{"compound": "SiCl3", "space_group": "No. 148", "system": "+2.25% shear strain between [1-100] and [11-20]", "method": "DD-r2SCANH", "calculated smallest direct gap [eV]": 8.725}
{"compound": "SrCaY4O8", "space_group": "No. 216", "system": "-1.6% biaxial strain in the (001) plane", "method": "PBEsol", "energy relative to the unstrained cell [meV/atom]": 3.608, "mean in-plane stress, positive in tension [GPa]": -2.204}
{"compound": "MnRh2Ni6", "space_group": "No. 12", "method": "TM", "net moment [μB/atom]": 0.80}
{"compound": "VPd5Te", "space_group": "P4/mmm", "system": "-1.5% uniaxial strain along [001]", "method": "PBEsol", "net moment [μB/atom]": 0.00}
{"compound": "GaAl2N3", "space_group": "No. 156", "experiment": "GaAl2N3 (alloy, P63mc): band gap 4.87 eV (film, optical transmittance and reflectance)", "method": "WC", "calculated band gap [eV]": 3.04}
{"compound": "Rb2GeBr4", "space_group": "No. 139", "method": "MS0", "calculated smallest direct gap [eV]": 1.343}
{"compound": "UPt4B", "space_group": "No. 191", "system": "+1% biaxial strain in the (11-20) plane", "method": "HSE06", "volume [Å³/atom]": 16.3}
{"compound": "HfCr2TiN2", "space_group": "No. 6", "system": "+1.5% shear strain between [100] and [010]", "method": "r2SCAN", "density of states within about 0.2 eV of the Fermi level [states/eV per atom]": 0.323, "spin polarisation near the Fermi level [%]": -28.76, "largest spin moment on one atom [μB]": 1.601}
{"compound": "CsOsF6", "space_group": "R-3m", "system": "+0.5% uniaxial strain along [1-100]", "method": "r2SCAN", "remark": "doubtful", "mean electron mass [m_e]": 5.46}
{"compound": "MnRh3Ga2", "space_group": "No. 164", "system": "spins parallel", "method": "OFR2", "largest spin moment on one atom [μB]": 3.700}
{"compound": "HfZr4Hg", "space_group": "No. 123", "method": "LDA", "density of states within about 0.2 eV of the Fermi level [states/eV per atom]": 1.003}
{"compound": "LiNbRuPb", "space_group": "No. 216", "method": "GAM", "hole mass (harmonic mean over directions) [m_e]": 0.669, "shear modulus (Hill average) [GPa]": 61.70, "Young's modulus (Hill average) [GPa]": 159.4, "elastic constant C11 [GPa]": 191.2, "elastic constant C12 [GPa]": 95.87}
{"compound": "NbAu", "space_group": "No. 123", "system": "-1% biaxial strain in the (001) plane", "method": "r2SCAN", "remark": "doubtful", "energy relative to the unstrained cell [meV/atom]": 1.806}
{"compound": "C4H5BrIN3", "space_group": "P-1", "method": "HSE06+D3", "volume [Å³/atom]": 14.3}
{"compound": "KTlMnSnI6", "space_group": "No. 146", "method": "LDA", "hole mass (harmonic mean over directions) [m_e]": 0.393, "largest spin moment on one atom [μB]": 4.404}
{"compound": "MgSiSe3", "space_group": "C2/c", "method": "r2SCAN+rVV10", "hole mass (harmonic mean over directions) [m_e]": 1.019}
{"compound": "Mn5Au7", "space_group": "No. 12", "method": "r2SCAN", "mean distance from the Mn site to its 12 nearest neighbours [Å]": 2.869}
{"compound": "Ba3Au2Zn2P4", "space_group": "P-3m1", "system": "at 8 GPa", "method": "r2SCAN", "volume [Å³/atom]": 22.0}
{"compound": "FeMg6Ge2", "space_group": "No. 189", "system": "-4.5% biaxial strain in the (11-20) plane", "method": "HSE03", "calculated band gap [eV]": 0.00}
{"compound": "Pb2Pt2SSe3", "space_group": "No. 99", "method": "optB88-vdW", "density of states within about 0.2 eV of the Fermi level [states/eV per atom]": 0.431}
{"compound": "C5FeO5", "space_group": "No. 15", "system": "at 4.5 GPa", "method": "HSE06+D3(BJ)", "calculated smallest direct gap [eV]": 4.716}
{"compound": "Bi5GeS4", "space_group": "No. 87", "method": "SevenNet-l3i5 (machine-learned potential)", "volume [Å³/atom]": 25.9}
{"compound": "KSrHgSb", "space_group": "No. 215", "method": "PBEsol", "remark": "doubtful", "mean electronic relative permittivity": 19.78, "long-wavelength refractive index (mean over directions)": 4.448}
{"compound": "Pr2Zr2O5S2", "space_group": "I4/mmm", "system": "at 10 GPa", "method": "HSE06", "net moment [μB/atom]": 0.36}
{"compound": "CsKNaP", "space_group": "No. 164", "method": "PBEsol", "remark": "doubtful", "hole mass (harmonic mean over directions) [m_e]": 1.170}
{"compound": "fluorite-type PtSn2", "method": "LDA+SOC", "density of states within about 0.2 eV of the Fermi level [states/eV per atom]": 0.373, "mean Fermi velocity [10⁵ m/s]": 8.140}
{"compound": "Mo3Co2NiSi3", "space_group": "No. 156", "system": "+2% uniaxial strain along [1-100], other dimensions held", "method": "PET-OMat-S (machine-learned potential)", "energy relative to the unstrained cell [meV/atom]": 3.605, "uniaxial stress, positive in tension [GPa]": 4.002}
{"compound": "Hg2Ga2S3Te", "space_group": "Pm", "method": "r2SCAN+D4", "density of states within about 0.2 eV of the Fermi level [states/eV per atom]": 0.123}
{"compound": "C6H7BrO3", "space_group": "P1", "method": "HSE06+BSE", "binding energy of the lowest direct exciton [eV]": 2.121, "energy of the lowest bright exciton [eV]": 4.777, "refractive index at 589 nm with excitons": 1.723}
{"compound": "AgCa2AlTe4", "space_group": "No. 121", "method": "MACE-MPA-0 (machine-learned potential)", "remark": "without LO-TO splitting", "top optical phonon [cm-1]": 260}
{"compound": "Al5As4Sb", "space_group": "No. 44", "system": "+3.6% biaxial strain in the (001) plane, other dimensions held", "method": "PBEsol", "energy relative to the unstrained cell [meV/atom]": 27.18, "mean in-plane stress, positive in tension [GPa]": 4.703}
{"compound": "ZrCd2", "space_group": "No. 141", "system": "-0.75% biaxial strain in the (001) plane", "method": "PET-OMAD-S (machine-learned potential)", "volume [Å³/atom]": 20.5}